DFT results

[MGGAC] tetragonal YNbO₄ in P4̄m2: calculated E_g (direct) = 2.614 eV [experiment: YNbO4 (C2/c): band gap = 4.4 eV (transmittance)]
[PBEsol+D3(BJ)] orthorhombic ZnGeN2 in Pna21, +2% uniaxial strain along [001]: calculated E_g (direct) = 1.789 eV [experiment: unstrained ZnGeN2 (beta-NaFeO2-type orthorhombic, Pna21): band gap = 3.4 eV (powder, UV-vis diffuse reflectance)]
[LC-ωPBE] hexagonal CrGe₂ in P6₂22: calculated E_g (direct) = 5.368 eV
[HSE06] CuAg3Zn2Si2S8 in P1, -1% uniaxial strain along [010]: calculated E_g (direct) = 2.574 eV
[GLLB-SC] monoclinic Cd₄HgS₄Te in Cm: calculated E_g (direct) = 0.784 eV
[HSE06] tetragonal PbCd₄Se₂Te₃ in I4̄m2: calculated E_g (direct) = 1.521 eV
[HSE06] orthorhombic Cu₂CdSiSe₂Te₂ in Fmm2: calculated E_g (direct) = 1.205 eV
[HSE06@PBE] GeBiSbSe4, sheet: calculated E_g (direct) = 1.164 eV
[HSE06] Cd2Al3GaTe8 in C2: calculated E_g (direct) = 2.417 eV
[SCAN] TlNbOBr4 in C2, +1.6% biaxial strain in the (010) plane, other dimensions held: calculated E_g (direct) = 1.722 eV
[r²SCAN+D3(BJ)] C2H8MgN2O4S2 in P21/c, at 8 GPa: calculated E_g (direct) = 4.108 eV
[MS0] monoclinic C₂As₂F₁₂N₂Te₄ in P2₁/c, at p = 0.5 GPa: calculated E_g (direct) = 1.700 eV
[DD-r²SCANH] Sr2LaTaO6 in C2/m, -3% biaxial strain in the (001) plane: calculated E_g (direct) = 6.146 eV
[HSE06] BaTlO6I in P312: calculated E_g (direct) = 3.392 eV, G_H = 31.27 GPa, E_VRH = 82.95 GPa, elastic stiffness c11 = 162.9 GPa, elastic stiffness c12 = 96.72 GPa, elastic stiffness c13 = 44.09 GPa
[HSE06+D3(BJ)] C4H10N2S4 in P21/c, +3% shear strain between [010] and [001]: calculated E_g (direct) = 1.588 eV, orientationally averaged effective hole mass (harmonic average) = 1.314 m_0
[TPSSh] rhombohedral LaY₃Hf₄O₁₄ in R3̄m, -1% equibiaxial strain in (0001): calculated E_g (direct) = 4.616 eV